DFT results

rocksalt tin monotelluride
functional: DFT-PBEsol
density ρ: 6.572 g/cm3
mean nearest-neighbor separation: 3.145 angstrom
lattice constant a: 6.291 angstrom
average distance from the Te site to its 6 nearest neighbors: 3.145 angstrom
measured: density 6.445 g/cm³ (single crystal, 300 K), a = 6.298 Å (cubic)

ceria (CeO2) (space group Fm-3m)
functional: r2SCAN0
calculated smallest direct gap: 4.769 eV
measured: smallest direct gap 3.27 eV (cubic fluorite, powder, UV-vis absorption)

Bi4TaGaCd2 (space group Pmm2)
functional: rev-vdW-DF2
remark: doubtful: the pseudopotential, basis or grid may have caused an error; without LO-TO splitting
ω_max(Γ): 158 cm-1

Ti4ZrN5 (space group C2/m), uniaxial [010] strain of -1%
functional: PET-OMat-S (machine-learned potential)
ΔE vs. the undeformed cell: 1.131 meV/atom
uniaxial stress σ (positive in tension): -3.612 GPa

AlCuIr (space group Pmmm)
functional: DFT-PBEsol
mean atomic volume: 15.8 Å^3/atom

FeBC (space group P-6m2)
functional: MACE-MPA-0 (machine-learned potential)
mean atomic volume: 8.1 Å^3/atom

SnPbCl4, 2D slab, with the lattice vectors of PbSnBr4
functional: HSE06@PBE
calculated smallest direct gap: 3.761 eV

CoPtFeMn (space group P4mm)
functional: DFT-PBE
ΔE_f: -0.13 eV/atom

GeSc2SeTe3 (space group Imm2), -2.25% (100) biaxial strain
functional: DFT-PBEsol
lattice constant a: 5.732 angstrom
unit cell dimension b: 5.603 angstrom
length of lattice vector c: 11.21 angstrom
density ρ: 5.758 g/cm3
mean nearest-neighbor separation: 2.752 angstrom
shortest bond length from Sc to its first coordination sphere: 2.661 angstrom

Ir3Zr2Li3B (space group R3m), [0001] axis strained by -2.25%, remaining dimensions unchanged
functional: revPBE
D(E) averaged from about 0.2 eV below to about 0.2 eV above E_F: 0.565 states/eV per atom

AgNO3 (space group R3m)
functional: DFT-PBE
calculated smallest direct gap: 2.176 eV

Zn4SeS3 (space group P-43m)
functional: HSE06@PBE
calculated band gap: 3.03 eV

Cu4ScY3 (space group Im-3m), -3% (001) biaxial strain
functional: DFT-PBE
mean atomic volume: 19.5 Å^3/atom

W2Ni (space group Fm-3m), with the lattice vectors of NiCu2
functional: DFT-PBEsol
mean nearest-neighbor separation: 2.335 angstrom
average distance from the W site to its 4 nearest neighbors: 2.335 angstrom

hexagonal yttrium monoaluminate
functional: HSE06@PBE
calculated band gap: 5.42 eV

Fe5Co3Pt2 (space group P4/mmm)
functional: PET-OMat-S (machine-learned potential)
mean atomic volume: 12.5 Å^3/atom

Ga8Se7S (space group P3m1)
functional: optB86b-vdW
remark: doubtful: it includes the strain energy of another functional's geometry
ΔE_f: -0.58 eV/atom

orthorhombic yttrium orthochromite, +1% (100) biaxial strain
functional: DFT-PBEsol
remark: not the ground state
largest atomic spin magnetic moment: 2.993 μ_B
measured: unstrained YCrO3 (orthorhombic perovskite, Pnma): ordered moment 2.45 μB (for Cr, 12 K, neutron powder diffraction)

Ta2FeCsO7 (space group Pmc21)
functional: DFT-r2SCAN
magnetic moment per atom: 0.00 Bohr magnetons per atom

CdSb4 (space group P21/c)
functional: DFT (LDA)
D(E) averaged from about 0.4 eV below to about 0.4 eV above E_F: 0.241 states/eV per atom

ZrTiInN (space group P-6m2)
functional: PW91
D(E) averaged from about 0.2 eV below to about 0.2 eV above E_F: 0.520 states/eV per atom

SrSnTi2O6 (space group Fm-3m)
functional: SevenNet-0 (machine-learned potential)
modulus of rigidity (Hill average): 88.82 GPa
Hill-averaged Young's modulus: 226.4 GPa
elastic constant C11: 286.6 GPa
elastic constant C12: 108.1 GPa
elastic constant C44: 88.54 GPa
Voigt-Reuss-Hill Poisson ratio ν_VRH: 0.275

TaW7 (space group P-4m2)
functional: EAM (force field)
mean atomic volume: 16.8 Å^3/atom

PtK2C2 (space group P-3m1), sheared by +5.4% between the [11-20] and [1-100] axes
functional: HSE06@PBE
calculated band gap: 1.61 eV